Calculated properties

When TiP in #194 is calculated with r2SCAN meta-GGA, the calculated band gap E_g is 0.00 eV.

When La6As3TeSe2 in #12 is calculated with r2SCAN+rVV10, the C_abs/V of a small sphere in water (400–700 nm) is 8.5 μm²/μm³ and the C_abs/V of a small sphere in water (700–1350 nm) is 21 μm²/μm³.

When CaPd2Al in #166 is calculated with r2SCAN meta-GGA, the interband ε_2 at 0.5 eV is 25, the interband ε_2 at 0.75 eV is 10, the interband ε_2 at 1 eV is 4.4, the interband ε_2 at 1.25 eV is 3.0, the interband ε_2 at 1.5 eV is 2.5 and the interband ε_2 at 2 eV is 2.9.

When Ca(BH4)2 in P42/m is calculated with r2SCAN meta-GGA, the V_zz at the Ca nucleus is 1.72 ×10²¹ V/m², the η of the EFG at Ca is 0.86, the size of the Ca NMR quadrupolar coupling C_Q is 1.70 MHz, the highest ν_NQR(Ca) is 0.335 MHz, the V_zz at the B nucleus is -0.149 ×10²¹ V/m² and the η of the EFG at B is 0.17.

We ran GW (G0W0 from r2SCAN) on CsIn5S8 in #12 and found that its calculated smallest direct band-gap energy E_g,dir is 2.57 eV, its quasiparticle renormalization factor Z at the VBM is 0.76, its spectral weight of the quasiparticle peak at the CBM is 0.80, its calculated E_g^SOC is 2.51 eV and its calculated minimum direct band gap with spin-orbit coupling is 2.57 eV.

We ran r2SCAN meta-GGA on MoAlGe in P3212 and found that its 4p orbital population per Ge atom (occupied states) is 2.7 and its occupied Ge 4p band center relative to the Fermi level is -3.89 eV.

We ran r2SCAN meta-GGA on Er3Cu4Si4 in #71 and found that its D(E_F) is 0.20 per eV per atom.

We ran r2SCAN meta-GGA on MnNiPd2 in #123 and found that its 11 component of the elastic stiffness tensor in Voigt notation is 228 GPa, its 12 component of the elastic stiffness tensor in Voigt notation is 126 GPa, its 13 component of the elastic stiffness tensor in Voigt notation is 143 GPa, its 33 component of the elastic stiffness tensor in Voigt notation is 221 GPa, its 44 component of the elastic stiffness tensor in Voigt notation is 106 GPa and its 66 component of the elastic stiffness tensor in Voigt notation is 99.2 GPa.

When CoCm2(SO4)2(TeO3)2 in #2 is calculated with r2SCAN+U, the 2p orbital population per O atom (occupied states) is 4.9 and the occupied O 2p band center relative to the valence band maximum is -3.41 eV.

We ran r2SCAN meta-GGA on Pd2Pt6B in #225 and found that its 11 component of the elastic stiffness tensor in Voigt notation is 276 GPa, its 12 component of the elastic stiffness tensor in Voigt notation is 215 GPa and its 44 component of the elastic stiffness tensor in Voigt notation is 31.7 GPa.

We ran r2SCAN meta-GGA on HfMoP in #189 and found that its unscreened Drude plasma energy is 2.58 eV, its unscreened plasma energy (minimum over polarisation directions) is 2.13 eV, its lowest-energy plasmon is 21.85 eV, its fraction of incident sunlight absorbed by an opaque specimen is 50 %, its T_lum (film thickness 10 nm) is 16 % and its width of the photon-energy range with hyperbolic dispersion is 0.00 eV.

We ran r2SCAN meta-GGA on Y2Pt2Zn in #71 and found that its wavelength at the reflectance minimum is 400 nm and its dip reflectance is 29 %.

We ran r2SCAN meta-GGA on Ca2InSbO6 in #14 and found that its shortest Sb–O bond length is 1.99 Å, its shortest In–O bond length is 2.15 Å and its shortest Ca–O bond length is 2.32 Å.

When Fe2PdO in Ima2 is calculated with r2SCAN meta-GGA, the shortest Fe–O bond length is 1.95 Å and the shortest Fe–Pd bond length is 2.57 Å.

We ran r2SCAN+U on Eu3MnO6 in #148 and found that its site-projected magnetic moment of Eu is 6.17 μB.

We ran r2SCAN meta-GGA on Sc3ZrPt2 in Pmc21 and found that its product of resistivity and electron mean free path along the least favourable axis is 27.7 ×10⁻¹⁶ Ω m².

When Li2NpN2 in #164 is calculated with r2SCAN meta-GGA, the total magnetic moment per atom is 0.00 Bohr magnetons per atom.

We ran r2SCAN + spin-orbit coupling on Ag2CdGeTe2Se2 in #5 and found that its valence-band spin-orbit splitting Δ_SO is 0.40 eV, its valence-band spin-splitting energy is 110 meV, its spin-splitting parameter α of the valence band is 2.6 eV Å, its spin-splitting energy ΔE (CB) is 41 meV and its spin-splitting coefficient α for conduction electrons is 1.7 eV Å.

We ran r2SCAN meta-GGA on ordered Ta0.8Nb0.2Mo in #123 and found that its unscreened plasma frequency is 7.75 eV, its Fermi-surface rms average of v_F is 8.33 ×10⁵ m/s, its product of resistivity and mean free path is 7.18 ×10⁻¹⁶ Ω m², its minimum plasma frequency is 7.36 eV, its Drude plasma energy (maximum over directions) is 7.94 eV and its resistivity–mean free path product along the best axis is 6.83 ×10⁻¹⁶ Ω m².

We ran r2SCAN meta-GGA on Ti2ZnN in #63 and found that its V_zz at the Zn nucleus is 4.64 ×10²¹ V/m², its η of the EFG at Zn is 0.10, its size of the Zn NMR quadrupolar coupling C_Q is 13.7 MHz, its highest ν_NQR(Zn) is 4.10 MHz, its V_zz at the N nucleus is -0.35 ×10²¹ V/m² and its η of the EFG at N is 0.49.

We ran r2SCAN meta-GGA on Mg3NiAu4 in P4/mmm and found that its 3d orbital population per Ni atom (occupied states) is 9.0, its occupied Ni 3d band center relative to the Fermi level is -0.96 eV, its 5d orbital population per Au atom (occupied states) is 9.8 and its occupied Au 5d band center relative to the Fermi level is -5.00 eV.

We ran r2SCAN meta-GGA on Ca2CoGa4Ge2 in I4/mmm and found that its V_zz at the Ca nucleus is 0.82 ×10²¹ V/m², its η of the EFG at Ca is 0.00, its size of the Ca NMR quadrupolar coupling C_Q is 0.813 MHz, its highest ν_NQR(Ca) is 0.174 MHz, its V_zz at the Co nucleus is -0.60 ×10²¹ V/m² and its η of the EFG at Co is 0.00.

When Ba2Au3GaAl4 in P-4m2 is calculated with r2SCAN meta-GGA, the size of the Ga NMR quadrupolar coupling C_Q is 31.0 MHz and the highest ν_NQR(Ga) is 15.5 MHz.

We ran r2SCAN+rVV10 on Tl3Mn2HfSe6 in #12 and found that its density of states at the Fermi level with spin-orbit coupling is 0.31 per eV per atom.

When C6H15ClN2S (P-1) is measured, the volume is 9.73 Å³/atom (292 K, diffraction). When C6H15ClN2S in #2 is calculated with r2SCAN+rVV10, the atomic volume is 9.1 Å³ per atom.

When CsHgNpTe3 in #63 is calculated with r2SCAN+rVV10 shifted to the HSE06 gap, the refractive index extrapolated to infinite wavelength is 2.67, the electronic dielectric constant is 7.13, the optical constant n at 589 nm is 3.18, the long-wavelength birefringence is 0.277, the optical anisotropy Δn (589 nm) is 0.927 and the absorption threshold for vertical transitions at α = 1 μm⁻¹ is 1.88 eV.

When BaAu2Zn3 in #12 is calculated with r2SCAN meta-GGA, the shortest Zn–Zn distance is 2.58 Å, the shortest Au–Zn bond length is 2.59 Å and the shortest Ba–Zn bond length is 3.38 Å.

Experimentally, HfS2 (P-3m1) has a band gap of 2.06 eV (20 K, transmittance and thermoreflectance). When 1T-HfS2 in #164 is calculated with HSE06 hybrid DFT, the calculated smallest direct band-gap energy E_g,dir is 2.78 eV, the calculated E_g^SOC is 1.85 eV and the calculated minimum direct band gap with spin-orbit coupling is 2.77 eV.

We ran r2SCAN meta-GGA on MoNi2Rh in #59 and found that its L* value is 86, its redness (a*) is 1, its CIELAB b* is -1 and its C*_ab is 1.

When CsLiPuBr5 in #15 is calculated with r2SCAN+rVV10, the electron effective mass along a direction 3° from [001] is 9.7 mₑ and the b-axis electron effective mass is 39 mₑ.

We ran r2SCAN meta-GGA on Mg14NbSb in #187 and found that its average volume of magnesium atoms by Bader partitioning is 15.6 Å^3, its average volume of niobium atoms by Bader partitioning is 79.2 Å^3 and its average volume of antimony atoms by Bader partitioning is 50.0 Å^3.

We ran r2SCAN meta-GGA on SrIrZn2 in #63 and found that its average volume of strontium atoms by Bader partitioning is 20.3 Å^3, its average volume of iridium atoms by Bader partitioning is 27.2 Å^3 and its average volume of zinc atoms by Bader partitioning is 19.0 Å^3.